Computed values

* tetragonal TiZrZn2 (P4mm): DFT-PBEsol ΔE_f -0.15 eV/atom
* rhombohedral AuCuO2 (R-3m): DFT-PBEsol density ρ 8.668 g cm⁻³, mean distance to the closest neighbouring atom 1.886 angstrom, unit-cell parameter a 3.479 angstrom, unit-cell parameter c 16.04 angstrom, mean Au-site bond distance (CN = 6) 2.197 angstrom
* hexagonal SiC (P-6m2), pressurized to 2 GPa: r2SCAN0 calculated lowest direct band-gap energy E_dir 3.573 eV; vs experiment: SiC (3C, F-43m) at ambient pressure: smallest direct gap 5.8 eV (X5v-X1c critical point transition, assigned with band calculation, reflectivity)
* bismuthinite (Bi2S3) (Pnma): r2SCAN+D3(BJ) cell volume per atom 25.0 A^3/atom; vs experiment: volume 24.91 Å³/atom (diffraction)
* ScAl2N3 (P-6m2): DFT-PBEsol cell volume per atom 11.0 A^3/atom
* rhombohedral ZnSe2C2O6F6 (R-3): rVV10 reciprocal of the direction-averaged inverse hole effective mass 2.878 m_0, Hill shear modulus 10.19 GPa, Hill-averaged Young's modulus 25.41 GPa, C11 34.85 GPa, C12 7.64 GPa, C13 8.31 GPa
* CaZn2Al2 (P4/nmm): DFT (LDA) cell volume per atom 18.2 A^3/atom
* cubic InZnPt (F-43m): SG4 ΔE_f -0.33 eV/atom
* rhombohedral Sn6Si3Ge (R3m), +0.5% axial strain in the [11-20] direction: DFT (LDA) ΔE vs. the undeformed cell 0.137 meV/atom, axial stress under uniaxial loading (tensile positive) 0.371 GPa
* trigonal In2Se (P-3m1), (11-20) biaxial strain, ε = -1%: MACE-MPA-0 (machine-learned potential) (remark: without LO-TO splitting) top zone-centre optical mode 101 1/cm
* zinc-blende CdTe (F-43m), +1% biaxial strain in the (110) plane: PET-OMAD-S+D3(BJ) (machine-learned potential) ΔE vs. the undeformed cell 1.404 meV/atom, half-trace of the in-plane stress tensor (compression negative) 0.668 GPa
* BaAl2Ga2 (I4/mmm): hybrid DFT (HSE06) cell volume per atom 22.5 A^3/atom
* tetragonal CuCs5O2Te (P4/mmm): DFT-PBEsol Hill shear modulus 7.35 GPa, Hill-averaged Young's modulus 19.68 GPa, C11 34.88 GPa, C12 9.46 GPa, C13 14.27 GPa
* rhombohedral ScLuO2 (R-3m): DFT (r2SCAN) ΔE_f -3.15 eV/atom
* cubic Co4NiNb (F-43m), in the NbIrCo4 lattice: DFT (r2SCAN) net spin moment 1.07 μ_B/atom
* SnSiO4 (Cmmm): PET-OMAD-S (machine-learned potential) bulk modulus B_0 238 GPa
* tetragonal BeCd3N2O (P4/mmm), in the Ca3BeN2O lattice: DFT (r2SCAN) N(E) within ~0.2 eV of E_F 0.090 states/eV per atom
* HfZrPtN (P-6m2): LDA+SOC N(E) within ~0.2 eV of E_F 0.742 states/eV per atom
* orthorhombic RhIrW2 (Pmm2): HSE12 cell volume per atom 14.5 A^3/atom
* tetragonal Cd2Rh3Nb (P4/mmm): MS-PBEl ΔE_f -0.26 eV/atom
* trigonal Pt2Se3Te (P3m1), [1-100] axis strained by +2%, remaining dimensions unchanged: optPBE-vdW N(E) within ~0.2 eV of E_F 0.311 states/eV per atom, ΔE vs. the undeformed cell 3.929 meV/atom, axial stress under uniaxial loading (tensile positive) 2.757 GPa
* monoclinic Hg2PdRb2Cl8 (C2/m): hybrid DFT (HSE06) calculated lowest direct band-gap energy E_dir 3.393 eV
* tetragonal ZnNiPtAl (I-4m2): DFT-PBEsol bulk modulus B_0 189 GPa
* orthorhombic Al3BP4 (Amm2): GFN1-xTB (tight binding) cell volume per atom 19.1 A^3/atom
* hexagonal In2NiIrMg4 (P-6m2): DFT-PBEsol bulk modulus B_0 82 GPa
* orthorhombic Al4As3Sb (Pmm2), (001) biaxial strain, ε = +1%: MS1 cell volume per atom 25.0 A^3/atom
* tetragonal InRh2Fe (P4/mmm), pressurized to 3 GPa: DFT (r2SCAN) N(E) within ~0.2 eV of E_F 0.569 states/eV per atom, Fermi velocity averaged over the Fermi surface 3.405 10⁵ m/s, spin polarisation in the vicinity of the Fermi level -43.61 %, largest atomic spin magnetic moment 3.466 Bohr magnetons
* orthorhombic GaBP2 (Pmc21): DFT-PBEsol Debye temperature from elastic constants 622.3 K
* monoclinic NbAs2 (C2/m), (100) biaxial strain, ε = +1.5%: DFT-PBEsol wavenumber of the lowest-lying optical phonon at the Brillouin zone centre (negative if imaginary) 126.5 1/cm
* monoclinic Fe4MgCaO6 (C2/m): DFT-PBEsol average bond length from Mg to its 6 closest atoms 2.089 angstrom, average bond length from Ca to its 6 closest atoms 2.252 angstrom
* monoclinic Cd4SeO3 (Cm): DFT (r2SCAN) (remark: doubtful: the gap is so narrow that the bands may be crossed or inverted) calculated band gap 0.06 eV
* stannite ZnAg2SiSe4 (I-42m): r2SCAN+D3(BJ)-ATM (remark: doubtful) average ε_∞ 7.198, orientationally averaged refractive index in the long-wavelength limit 2.683